DFT results

When the (110) surface of RuNiAl3 [I4mm] (6.5 Å film) is calculated with r²SCAN, the density of states within about 0.2 eV of the Fermi energy is 0.432 states/eV per atom. We ran r²SCAN on the (10-10) surface of Ga5AlN6 [P31m] (4.8 Å film) and found that its conduction band minimum below the vacuum level is 4.01 eV. When orthorhombic ZrTiGe2O8 [No. 71] is calculated with r²SCAN, the bulk elastic modulus is 232 GPa. We ran GGA-PBE on TaNbC2 [P-6m2] (remark: doubtful: it includes the strain energy of another functional's geometry) and found that its enthalpy of formation is -0.24 eV per atom. We ran LDA on Ta2Si3C5 [I-4m2] and found that its density of states within about 0.4 eV of the Fermi energy is 0.405 states/eV per atom. We ran GGA-PBEsol on P substituting for S in a sheet of Al4Te2SeS (1 in 4) and found that its theoretical maximum gap around the Fermi energy is 1.181 eV and its theoretical HOMO-LUMO gap is 0.000 eV. We ran PBEsol0 on Sn3N4 [P31c] and found that its theoretical maximum gap around the Fermi energy is 2.172 eV and its theoretical HOMO-LUMO gap is 2.172 eV. In experiments on Sn3N4 (γ, spinel, Fd-3m), the band gap is 1.55 eV. When tetragonal Ca2GaTaO6 [No. 87] is calculated with GGA-PBEsol, the crystallographic density D_x is 6.153 g/cm³, the average nearest-neighbour interatomic distance is 2.058 Å, the a is 5.421 Å, the length of lattice vector c is 7.838 Å and the mean Ca–neighbor distance (12 nearest neighbors) is 2.746 Å. We ran PBE+D4 on a neutral Hg monovacancy (site 1 of 2) in trigonal CdHg2Se3 [No. 156] (24-atom supercell, elemental reference states) (remark: doubtful: it includes the strain energy of another functional's geometry) and found that its defect formation enthalpy ΔH_f is 1.98 eV. We ran GGA-PBEsol on a (10-10) slab of Na3Bi (sodium bismuthide) (~9 Å thick, outermost Na replaced by K) and found that its average nearest-neighbour interatomic distance is 3.067 Å, its out-of-plane distance between the outermost atoms is 9.000 Å and its separation between a replacement atom and the closest atom in the rest of the thin film is 3.147 Å. When hexagonal Ga2TeSe [No. 187] is calculated with PET-OMat-S+D3(BJ) (machine-learned potential), the enthalpy of formation is -0.41 eV per atom. We ran r2SCAN+D3(BJ) on an atomically thin sheet of 2H-niobium disulfide [No. 194] (4-layer-thick film) and found that its E_vac − E_F is 6.26 eV. We ran rSCAN on an atomically thin sheet of rhombohedral Ti2N2ClBr [No. 160] (3-layer-thick film) (remark: doubtful) and found that its ionization energy is 5.41 eV. When cubic BaPtP [No. 198] is calculated with GGA-PBE, the a is 6.597 Å. Measurements on it find a = 6.533 Å (cubic LaIrSi-type, 300 K, powder X-ray diffraction). When rhombohedral lanthanum oxyfluoride (0001) [No. 166] (thickness t = 20.1 Å) is calculated with r²SCAN, the average nearest-neighbour interatomic distance is 2.459 Å, the vertical distance between the film's topmost and bottommost nuclei is 18.22 Å and the shortest interatomic distance d_min is 2.404 Å. When a substitutional vanadium impurity at the Nb site in hexagonal NbWS2Se2 [No. 187] (substituted fraction x = 1/4) is calculated with PBE+D3(BJ), the a is 3.258 Å, the length of lattice vector c is 12.40 Å, the average nearest-neighbor distance at the 6-coordinate dopant site is 2.497 Å and the change in average atomic volume is -1.074 %. We ran MACE-MPA-0 (machine-learned potential) on Nb2AlGa5 [Cmmm] and found that its G_Hill is 95.58 GPa, its modulus of elasticity (Hill average) is 235.4 GPa, its highest Γ-point phonon frequency of the simulation cell is 340.0 cm^-1, its excess enthalpy over a mechanical mixture of I4/mmm NbGa3 and I4/mmm NbAl3 is -1.236 meV/atom, its Poisson's ratio from the Hill-averaged bulk and shear moduli is 0.232 and its v_L (polycrystal) is 6.066 km s⁻¹. When neutral Ga on the As site in tetragonal Ga2NAs [No. 115] (32-atom host supercell) is calculated with GGA-PBE, the average outward displacement of the defect's nearest neighbors is 0.075 Å and the maximum displacement of a host atom from its unrelaxed position is 0.287 Å. When the (010) surface of HfVSi4 [Amm2] (3.6 Å film) is calculated with WC, the density of states within about 0.2 eV of the Fermi energy is 1.270 states/eV per atom. When rhombohedral BaCaF4 (11-20) [No. 166] (thickness t = 8.3 Å) is calculated with GGA-PBEsol, the ionization energy is 6.47 eV. When a substitutional Ta impurity at the Ti site (site 2 of 3) in orthorhombic Ti3NbC2 [No. 44] (8.33% Ta doping) is calculated with GGA-PBE, the density of states within about 0.4 eV of the Fermi energy is 0.650 states/eV per atom. We ran GGA-PBEsol on orthorhombic In3Ga2P4As (010) [No. 44] (thickness t = 6.1 Å) (remark: doubtful: the gap is so narrow that the bands may be crossed or inverted) and found that its theoretical energy band gap is 0.04 eV. We ran r2SCAN+D3(BJ) on an atomically thin sheet of monoclinic TaWMo2S8 [No. 8] (2-layer-thick film) and found that its cleaving energy is 0.50 J m⁻². When rhombohedral PbSnSTe (11-20) [No. 160] (thickness t = 6.5 Å) is calculated with LDA, the surface energy σ is 0.50 J m⁻².